rock-salt GaN (Fm-3m) by r2SCAN -> centroid of the Ga-projected phonon DOS 206 1/cm, centroid of the N-projected phonon DOS 462 1/cm
SrGaF5 (C2/c, monoclinic), p-type carriers by r2SCAN+SOC (remark: The holes are so heavy that they may hop rather than move in bands, which the calculation assumes) -> S (600 K, doping 1e+18 cm⁻³) 878 μV/K, S (600 K, doping 1e+19 cm⁻³) 679 μV/K, S (600 K, doping 1e+20 cm⁻³) 481 μV/K, S (600 K, doping 1e+21 cm⁻³) 283 μV/K
BaSeS2 (P-421m) by r2SCAN and r2SCAN+rVV10 -> low-frequency dielectric constant 12
LuOBr (P4/nmm, tetragonal) by r2SCAN+rVV10 -> rms thermal displacement of Lu atoms parallel to c at 298 K 0.095 Å, root-mean-square displacement of lutetium perpendicular to the c axis at 298 K 0.071 Å, rms thermal displacement of O atoms parallel to c at 298 K 0.105 Å, root-mean-square displacement of oxygen perpendicular to the c axis at 298 K 0.071 Å, rms thermal displacement of Br atoms parallel to c at 298 K 0.103 Å, root-mean-square displacement of bromine perpendicular to the c axis at 298 K 0.121 Å
CsMnBr3 (P6_3/mmc, hexagonal), at 300 K by r2SCAN+U+rVV10 -> 50% thermal conductivity accumulation frequency at 100 nm grain size 51 1/cm, 90% thermal conductivity accumulation frequency at 100 nm grain size 151 1/cm
Cd4ZnSe5 (R3m, rhombohedral) by r2SCAN+rVV10 -> centroid of the Cd-projected phonon DOS 102 1/cm, centroid of the Zn-projected phonon DOS 129 1/cm, centroid of the Se-projected phonon DOS 149 1/cm
LuCuS2 (P3m1, trigonal) by r2SCAN -> atomic volume 19 A^3/atom [observed: LuCuS2 (Pnma): volume = 20.06 Å³/atom (diffraction)]
Cd4ZnTe5 (R3m, rhombohedral) by r2SCAN+rVV10 and r2SCAN -> averaged LO-phonon energy ELO 21 meV
cubic PbTiO3, negative charge carriers (e⁻) by r2SCAN+SOC -> S (300 K, doping 1e+18 cm⁻³) -685 μV/K, S (300 K, doping 1e+19 cm⁻³) -487 μV/K, S (300 K, doping 1e+20 cm⁻³) -289 μV/K, S (300 K, doping 1e+21 cm⁻³) -99 μV/K
Ta2NiRuSn2 (I-42d, tetragonal), at 600 K by r2SCAN -> cubic anharmonic force as a percentage of the harmonic force at classical thermal displacements 17, four-phonon scattering as a percentage of all scattering of heat-carrying phonons 5, percentage contribution of tunneling to thermal conductivity 5
BaGaGeH (P3m1, trigonal), negative charge carriers (e⁻) by HSE06+SOC -> S (300 K, doping 1e+18 cm⁻³) -344 μV/K, S (300 K, doping 1e+19 cm⁻³) -222 μV/K, S (300 K, doping 1e+20 cm⁻³) -116 μV/K, S (300 K, doping 1e+21 cm⁻³) -29 μV/K
NdGaO3 (Pnma) by r2SCAN -> max. phonon frequency 695 1/cm, phonon band centre 328 1/cm, θD (from mean phonon frequency) 629 K, max. phononic bandgap width 25 1/cm, zero-point energy 61.0 meV per atom, cv at 298 K 0.379 kJ/(kg K) [observed: Debye temperature = 514.2 K (77 K, from elastic constants, ultrasonic elastic constants)]